Computed values

* orthorhombic TaW5 intermetallic in No. 65, external pressure of 6 GPa: vdW-DF3-opt1 density of states within about 0.2 eV of the Fermi level 0.389 states/eV per atom
* tetragonal zirconium copper antimonide (Zr2CuSb3) in No. 115: GGA-PBEsol resistivity times mean free path, ρλ (along c) 37.63 10⁻¹⁶ Ω m²
* orthorhombic Ru2CuAl intermetallic in No. 47: DFT-LDA density of states within about 0.2 eV of the Fermi level 1.304 states/eV per atom, mean Fermi velocity 3.364 10⁵ m/s
* tetragonal hafnium palladium hydride (Hf2PdH2) in No. 139: r2SCAN meta-GGA resistivity times mean free path, ρλ (along c) 9.103 10⁻¹⁶ Ω m²
* tetragonal potassium gold germanide (KAuGe2) in No. 123: r2SCAN meta-GGA electron effective mass 0.39 m_e
* rhombohedral gold copper fluoride (AuCuF6) in No. 148, shear strain of +4.5% between the [0001] and [11-20] directions: PBEsol+DMFT largest lasting moment of a d shell in the paramagnet 0.360 μB, largest instantaneous moment of a d shell 0.983 μB
* CsAlSe3 in Cc, +1.6% biaxial strain in the (001) plane, other dimensions held: PET-OMAD-S (machine-learned potential) (remark: without LO-TO splitting) highest zone-center phonon 390 cm-1
* hexagonal MnAl5 intermetallic in No. 189, ε_biax = +1.5% in the (0001) plane, all other strains zero: DFT-LDA lowest optical phonon at the zone centre (negative if imaginary) 165.2 cm⁻¹
* trigonal As1 Bi1 O6 Sr1 in No. 149, -2.4% biaxial strain parallel to (0001): BLYP energy relative to the unstrained cell 13.87 meV/atom, mean in-plane stress, positive in tension -5.974 GPa
* Sc2GeSe in C2/m: SG4 volume 20.0 Å³/atom
* rhombohedral Al4 As4 Hg1 S1 in No. 160, at the lattice parameters of HgGa4As4S: HSE06 hybrid DFT calculated band gap 1.99 eV
* VNi5 in C2/m, +1% uniaxial strain along [001]: PET-OMat-S (machine-learned potential) (remark: without LO-TO splitting) highest zone-center phonon 273 cm-1
* orthorhombic Cu2 Ga1 In1 O2 Se2 in No. 42: GGA-PBEsol volume 16.9 Å³/atom
* MgAgNiAl in F-43m: LAK density of states within about 0.2 eV of the Fermi level 0.375 states/eV per atom, mean Fermi velocity 8.697 10⁵ m/s
* CuPt-type InGaAs2: GGA-PBEsol energy relative to the P3m1 structure -9.86 meV/atom
* trigonal Pt2 S1 Se5 Sn1 in No. 156: r2SCAN+rVV10 volume 22.4 Å³/atom
* HfIr2Cu in P4/mmm: optPBE-vdW formation energy -0.63 eV/atom
* monoclinic zirconium tantalum carbide (Zr2TaC2) in No. 15: MACE-MPA-0 (machine-learned potential) shear modulus (Hill average) 110.9 GPa, Young's modulus (Hill average) 277.6 GPa, Poisson's ratio (Hill average) 0.252, longitudinal speed of sound in a polycrystal 6.170 km/s, transverse speed of sound in a polycrystal 3.554 km/s, elastic Debye temperature 480.1 K
* orthorhombic F3 I1 Sn2 in No. 63: PET-MAD-S 1.6 (machine-learned potential) volume 22.9 Å³/atom [measured: volume 22.97 Å³/atom (diffraction)]
* MgCu2SiOTe3 in Cm: DFT-LDA density of states within about 0.2 eV of the Fermi level 0.022 states/eV per atom
* trigonal As1 B2 In1 Sb2 in No. 156: HSE06 hybrid DFT density of states within about 0.2 eV of the Fermi level 0.226 states/eV per atom, elastic constant C11 143.2 GPa, elastic constant C12 41.00 GPa, elastic constant C13 8.57 GPa, elastic constant C33 39.23 GPa, elastic constant C44 -2.10 GPa
* monoclinic O8 S1 Se1 Te2 in No. 8: r2SCAN meta-GGA calculated band gap 3.33 eV
* monoclinic Hg2 Pb4 S3 Se2 Te1 in No. 5, at the lattice parameters of Cd4Hg2Se2TeS3: WC density of states within about 0.4 eV of the Fermi level 0.252 states/eV per atom
* monoclinic tantalum nickel silicide (TaNiSi) in No. 12: DFT-LDA (remark: doubtful: it includes the strain energy of another functional's geometry) formation energy -0.66 eV/atom
* tetragonal Ag4 Br1 I3 in No. 121: GFN1-xTB (tight binding) (remark: without LO-TO splitting) highest zone-center phonon 152 cm-1
* rhombohedral lithium lanthanum selenide (LiLaSe2) in No. 166: SevenNet-l3i5 (machine-learned potential) formation energy -1.73 eV/atom
* trigonal Ru2Ni intermetallic in No. 164, +2.4% biaxial strain parallel to (0001): GGA-PBEsol volume 13.0 Å³/atom
* rhombohedral sodium chromium hydride (Na3CrH6) in No. 148: vdW-DF-cx magnetic moment 0.30 μB/atom
* wurtzite cadmium monosulfide in No. 186, uniaxial ε_[0001] = +2%, ε⊥ = 0: r2SCAN+D3(BJ)-ATM lowest optical phonon at the zone centre (negative if imaginary) 43.12 cm⁻¹, mean electronic relative permittivity 5.417, long-wavelength refractive index (mean over directions) 2.327 [measured: unstrained CdS (P63mc): refractive index 2.32; unstrained CdS (hexagonal, P63mc): electronic permittivity 5.3 (298 K)]
* tetragonal FeAuNi intermetallic in No. 107: r2SCAN meta-GGA longitudinal speed of sound in a polycrystal 4.301 km/s, transverse speed of sound in a polycrystal 1.929 km/s, elastic Debye temperature 272.1 K
* tetragonal lead indium oxide (Pb2In2O5) in No. 123: r2SCAN meta-GGA electron effective mass 0.35 m_e
* tetragonal tantalum digermanide in No. 129: HSE06 hybrid DFT density of states within about 0.2 eV of the Fermi level 0.319 states/eV per atom